Crystal, Symmetry, Theory, Remark, Result, lab value
SrCaPb4O10, P1, r2SCAN, -, hole conductivity effective mass (directional harmonic mean) 1.602 m0, -
CdZn5, Cmmm, MACE-MPA-0 (machine-learned potential), without LO-TO splitting, highest optical phonon frequency at Γ 137 cm-1, -
Ag3SO3F3, R3, PBEsol, doubtful: it relaxed to a cell whose proportions differ from the given one's by over 8%, E_f -0.88 eV atom⁻¹, -
Ti2VMoSe8, Cm, rVV10, -, magnetization M 0.09 μ_B/atom, -
Rb4HfS4, I-42m, HSE06, -, calculated VBM–CBM gap 3.31 eV, -
Cu2Ge3, P63/mmc, HSE06, -, volume per atom 16.5 Å³ per atom, -
Cd2Zn2SeTe3, P3m1, r2SCAN, -, "calculated direct gap E_g,dir 0.618 eV", -
NaCl-type neptunium arsenide, -, MACE-MPA-0 (machine-learned potential), -, volume per atom 24.6 Å³ per atom, volume 24.67 Å³/atom (diffraction)